First-principles data

At the EAM (force field) level, Co3PtPd8Ni4 in R3m, no. 160 shows a V/N of 13.4 A^3/atom. According to DFT (PBE), In2GaN2As in Imm2 (remark: doubtful: it includes the strain energy of another functional's geometry) has an enthalpy of formation of 0.01 eV per atom. At the DFT (PBEsol) level, Ba2FeTaO6 in P4/mmm (remark: not the ground state) shows a net magnetic moment μ of 0.40 Bohr magnetons per atom. According to DFT (r2SCAN), thorium hexaboride in Pm-3m, no. 221 (+1.6% isotropic strain within the (001) plane) has a ρ_calc of 6.904 g/cm3, an average nearest-neighbor distance of 1.842 angstrom, a min. B–1NN distance of 1.624 angstrom, a d_max from B to its first coordination shell of 1.784 angstrom and a perpendicular strain ε⊥ along the (001) normal of -0.232 %. In the lab, unstrained ThB6 (cubic, Pm-3m) shows a density of 6.99 g/cm³. At the PET-OMat-S (machine-learned potential) level, TiV2NbO8 in Pm (remark: doubtful: it relaxed to a cell whose proportions differ from the given one's by over 8%) shows a wavenumber of the lowest-lying optical phonon at the Brillouin zone centre (negative if imaginary) of 29.44 cm-1. At the rev-vdW-DF2 level, cadmium sulfide in Cmcm, no. 63 shows a ρ_calc of 5.477 g/cm3, an average nearest-neighbor distance of 2.677 angstrom, a cell length a of 3.744 angstrom, a lattice constant b of 12.26 angstrom, a lattice parameter c of 3.817 angstrom and an average distance from the Cd site to its 5 nearest neighbors of 2.684 angstrom. When CdS (greenockite, hexagonal, P63mc) is measured, the density is 4.82 g/cm³. According to revPBE, wurtzite gallium arsenide in P63mc, no. 186 (-2.25% axial strain along [11-20] at fixed cross-section) (remark: without LO-TO splitting) has a highest-frequency Γ mode without LO–TO splitting of 258 cm-1. In experiments on GaAs (P63mc), the highest zone-centre phonon is 267 cm⁻¹ (nanostructure, Raman scattering at room temperature). According to optB88-vdW, K2BiCPO7 in P21/m, no. 11 (+4.5% axial strain along [100] at fixed cross-section) (remark: doubtful) has an average electron effective mass of 1.44 m_0. According to DFT (r2SCAN), ordered Ga0.5Al0.5As in Cm, no. 8 (+1% isotropic strain within the (001) plane) has a cell length a of 15.04 angstrom, a lattice constant b of 4.040 angstrom, a lattice parameter c of 9.494 angstrom, a ρ_calc of 4.429 g/cm3, an average nearest-neighbor distance of 2.458 angstrom and a min. Al–1NN distance of 2.457 angstrom. At the PBE+U level, MoV3O8 in Cm shows a density of states N(E) averaged over approximately EF ± 0.4 eV of 0.313 states/eV per atom. At the DFT (PBEsol) level, MnFe2Al in I4/mmm, no. 139 (+2% biaxial strain parallel to (100), zero out-of-plane strain) shows a net magnetic moment μ of 0.00 Bohr magnetons per atom. When unstrained MnFe2Al (L2_1, Fm-3m) is measured, the saturation moment per atom is 0.395 μB. According to DFT (PBE), Fe5CoPtCu in P4/mmm has a calculated band gap of 0.00 eV. According to hybrid DFT (HSE06), tetragonal barium peroxide in I4/mmm, no. 139 has a calculated band gap of 3.86 eV. At the DFT (PBEsol) level, CuGa5Se8 in F-43m, no. 216 (lattice fixed to that of CuAl5Se8) (remark: without LO-TO splitting) shows a highest-frequency Γ mode without LO–TO splitting of 261 cm-1. According to HSE06@PBE, Pb3ZrSn2O9 in Pmm2, no. 25 (+1% biaxial strain parallel to (001), zero out-of-plane strain) has a calculated lowest direct band-gap energy E_dir of 3.183 eV. According to DFT (PBE), ordered In0.2Ga0.4Al0.4P in Cm, no. 8 has a mh* (harmonic average over directions) of 0.272 m_0.